Computed values

crystal; space group; system; method; remark; result; lab value
magnesium metagermanate; C2/m; (001) in-plane biaxial strain of +2%; MACE-MPA-0 (machine-learned potential); -; cell volume per atom 11.7 A^3/atom; unstrained MgGeO3 (C2/c): volume 10.88 Å³/atom (293 K, diffraction)
zirconium silicate; P2; -; DFT (PBEsol); -; "ρ 3.007 g cm⁻³; mean nearest-neighbour (NN) spacing 1.715 angstrom; a-axis lattice constant 5.606 angstrom; b-axis lattice constant 5.800 angstrom; lattice parameter c 9.468 angstrom; interaxial angle β in the conventional cell 99.44 deg"; ZrSiO4 (phase not stated): density 4.7 g/cm³
Hf3Ti2Ga3; P63/mcm; +1.6% biaxial strain in the (0001) plane; DFT (PBE); -; largest on-site spin moment 0.000 Bohr magnetons; -
C; -; sheet; DFT-LDA; without LO-TO splitting; top zone-centre optical mode 1597 cm^-1; -
PbMgSeTe; R3m; -; DFT (PBEsol); -; cell volume per atom 26.9 A^3/atom; -
Ti7NbN8; C2/m; -; PET-OMAD-S (machine-learned potential); -; lowest Γ-point phonon frequency excluding acoustic modes (imaginary reported as negative) 70.64 cm^-1; -
palladium; Fm-3m; -; DFT (PBEsol); -; bulk modulus B0 204 GPa; bulk modulus 180.8 GPa (298 K, isothermal)
tetragonal BaTiO3; P4mm; -0.75% biaxial strain in the (001) plane; DFT (PBEsol); -; computed lowest direct bandgap 2.257 eV; unstrained BaTiO3 (P4mm): smallest direct gap 3.05 eV (298 K, optical absorption)
barium nitride (Ba3N); P63/mcm; +0.5% axial strain in the [0001] direction; DFT (PBE); -; "a-axis lattice constant 7.708 angstrom; lattice parameter c 7.092 angstrom; ρ 3.877 g cm⁻³; mean nearest-neighbour (NN) spacing 2.740 angstrom; shortest Ba–neighbor distance in the first coordination shell 2.740 angstrom; maximum distance from Ba to its first-shell neighbors 2.740 angstrom"; unstrained Ba3N (P63/mcm): a = 7.642, c = 7.05 Å (293 K)
Lu-Ni-Zn compound LuNi6Zn6; P6/mmm; -; DFT (PBE); -; formation energy -0.28 eV per atom; -
tin magnesium oxide (SnMgO2); P4mm; -; PBE+D3(BJ); -; cell volume per atom 17.1 A^3/atom; -
Hg2SeTe; P3m1; -; Stillinger-Weber (force field); -; cell volume per atom 30.8 A^3/atom; -
SnPbSeTe; -; 2D sheet; DFT (PBE); doubtful; IP 4.28 eV; -
In3GaAl2N6; Cm; -3% uniaxial strain along [100]; revPBE; -; computed lowest direct bandgap 0.713 eV; -
tetradymite-type Sb2SeTe2; -; +1.2% axial strain in the [0001] direction; PET-MAD-S 1.6+D3(BJ) (machine-learned potential); -; lowest Γ-point phonon frequency excluding acoustic modes (imaginary reported as negative) 43.71 cm^-1; -
CoPt3Ge2Si2; Pm; in the CoNi3Ge2Si2 lattice; DFT (PBEsol); -; electronic density of states near the Fermi level (within about 0.2 eV) 0.234 states/eV per atom; -
indium aluminum oxide (InAl3O6); Cm; (001) in-plane biaxial strain of -0.8%; DFT (PBEsol); doubtful; orientationally averaged effective hole mass (harmonic average) 2.517 m₀; -
LuIn3; Pm-3m; -; PW91; doubtful; mean Fermi speed 7.673 10⁵ m/s; -
SrTaSbO6; F-43m; -; SevenNet-0+D3(BJ) (machine-learned potential); -; "Voigt–Reuss–Hill shear modulus 104.9 GPa; E_VRH 265.3 GPa; single-crystal elastic constant C11 403.6 GPa; single-crystal elastic constant C12 80.34 GPa; single-crystal elastic constant C44 77.97 GPa; Poisson's ratio (Voigt–Reuss–Hill average) 0.265"; -
Li-Ca-Pb compound LiCaPb; P-6m2; -; r2SCAN meta-GGA; -; cell volume per atom 25.8 A^3/atom; volume 25.73 Å³/atom (293 K, diffraction)
romarchite (tin monoxide); -; (001) in-plane biaxial strain of -1.5%; rSCAN; -; electronic density of states near the Fermi level (within about 0.2 eV) 0.043 states/eV per atom; -
double perovskite Ba2ZnOsO6; -; -; MACE-MPA-0 (machine-learned potential); -; cell volume per atom 13.9 A^3/atom; -
WMoSe2Te2; P-6m2; +1.5% (0001) biaxial strain, out-of-plane dimension fixed; PBE+D3(BJ); -; "total energy per atom referenced to zero strain 5.672 meV atom⁻¹; average in-plane stress (tensile positive) 2.784 GPa"; -
PbZnSSe; Pmm2; -; DFT (PBE); -; formation energy -0.44 eV per atom; -